Simulation summary

At the MACE-MPA-0 (machine-learned potential) level, the (110) facet of tetragonal TaPd2Cu (space group P4/mmm) (t_film = 10.0 Å) shows a surface energy γ of 1.76 J m-2.

At the HSE06@PBE level, epsilon-indium monoselenide shows a calculated electronic band gap of 1.02 eV. Experimentally, it has a band gap of 1.31 eV (4 K, near-band-edge photoluminescence peak).

According to PET-OMAD-S (machine-learned potential), a gallium atom occupying an aluminum lattice site (Ga_Al) (14-fold site) in orthorhombic IrCuAl2 (space group Cmme) (1 out of 24) has a substitution energy of 0.67 eV.

According to PBEsol+DMFT, TiCu2Ag6 (space group Immm) has a maximum dynamically screened moment of a d shell in the paramagnetic state of 0.964 Bohr magnetons, a maximum instantaneous local moment of a d shell of 1.863 Bohr magnetons and an effective mass enhancement of 1.528.

At the DFT (r2SCAN) level, Ta5Nb2MoC8 (space group C2/m) shows a cell length a of 10.90 Å, a lattice constant b of 6.304 Å and a lattice parameter c of 6.301 Å.

At the PET-MAD-S 1.6+D3(BJ) (machine-learned potential) level, Fr3KCl4 (space group Cmmm) shows a G_Hill of 4.04 GPa, an E_Hill of 11.08 GPa, a maximum phonon frequency at Γ (simulation cell) of 123.3 1/cm, a Poisson's ratio (Voigt–Reuss–Hill average) of 0.370, an isotropic aggregate VP of 2.130 km s⁻¹ and a speed of sound (shear waves, polycrystal) of 0.968 km s⁻¹.

According to TM, a bismuth atom occupying a tin lattice site (Bi_Sn) in cubic Au4Sn3 (space group I-43d) (1 out of 12) (remark: doubtful: it includes the strain energy of another functional's geometry) has a substitution energy of 0.31 eV.

At the DFT (LDA) level, the (001) surface of rock-salt KBr (space group Fm-3m) (13.1 Å film) shows a calculated electronic band gap of 4.08 eV. In the lab, bulk KBr (Fm-3m) shows a band gap of 7.6 eV.

According to DFT (r2SCAN), the (101) surface of rutile SnO2 (space group P42/mnm) (8.0 Å film) has a calculated lowest direct bandgap of 1.275 eV. Measurements on bulk SnO2 (rutile, P42/mnm) find a band gap of 3.8 eV (powder, UV-vis-NIR diffuse reflectance).

According to DFT-PBEsol, Na5H4F (space group C2/m) (remark: without LO-TO splitting) has a highest phonon wavenumber at q = 0 (without LO–TO splitting) of 876 1/cm.

According to DFT (r2SCAN), a scandium atom occupying a calcium lattice site (Sc_Ca) in tetragonal CaZnPtGe2 (space group I-4m2) (1 out of 5) has an electronic density of states near the Fermi level (within about 0.4 eV) of 0.278 states/eV per atom.

At the hybrid DFT (HSE06) level, a neutral vacancy on the copper sublattice (V_Cu) (site 1 of 7) in orthorhombic Cu14ZnSn (space group Amm2) (48 atoms per supercell, pure elements as reference) (remark: doubtful: it includes the strain energy of another functional's geometry) shows a formation energy of 1.14 eV.

According to optPBE-vdW, a neutral vacancy on the molybdenum sublattice (V_Mo) (site 4 of 4) in tetragonal TaMo3 (space group P4/mmm) (supercell of 32 atoms) has an electronic density of states near the Fermi level (within about 0.4 eV) of 0.651 states/eV per atom.

At the DFT (r2SCAN) level, trigonal LaAu2ZnGa2 (space group P-3m1) shows a volume per atom of 20.0 Å³/atom.

According to DFT-PBEsol, the (0001) facet of rhombohedral Sr2Ca2Zn3 (space group R-3m) (t_film = 8.8 Å) has a surface energy γ of 0.31 J m-2.

According to HISS, a neutral vacancy on the nitrogen sublattice (V_N) in monoclinic GaAl4NAs4 (space group Cm) (supercell of 50 atoms) (remark: doubtful) has a calculated widest band gap in the vicinity of the Fermi level of 0.700 eV.

At the vdW-DF3-opt1 level, an ultrathin sheet of rhombohedral ZrSHBr (space group R3m) (1 layer thick) shows a calculated electronic band gap of 2.08 eV.

According to HISS, monoclinic SrTa2V2O11 (space group Cm) has a calculated widest band gap in the vicinity of the Fermi level of 5.060 eV and a calculated energy of the lowest unoccupied state relative to the highest occupied state of 5.060 eV.

At the r²SCAN+rVV10 level, an ultrathin sheet of orthorhombic ZnTeMoO6 (space group P2_12_12) (1 layer thick) shows an electron affinity χ of 4.77 eV.

According to OFR2, a neutral indium-on-gold antisite defect (In_Au) in tetragonal Au2In3Sn (space group P-4m2) (24 atoms per supercell, pure elements as reference) (remark: doubtful: it includes the strain energy of another functional's geometry) has a formation energy of 0.99 eV.

At the hybrid DFT (HSE06) level, the (11-20) facet of rhombohedral Zr3NbC2N2 (space group R-3m) (t_film = 6.4 Å) shows a calculated electronic band gap of 0.00 eV.

At the DFT-PBEsol level, the (11-20) facet of trigonal TiTaW (space group P3m1) (t_film = 4.5 Å) shows an electron work function of 4.57 eV.

At the DFT (r2SCAN) level, rhombohedral Ta2Nb4MoC7 (space group R-3m) shows an electronic density of states near the Fermi level (within about 0.4 eV) of 0.379 states/eV per atom.

According to DFT-PBEsol, Sb substituting for Sn (5-fold site) in SrRh2Sn2 (space group Cmme) (1 in 12) has an electronic density of states near the Fermi level (within about 0.4 eV) of 0.598 states/eV per atom.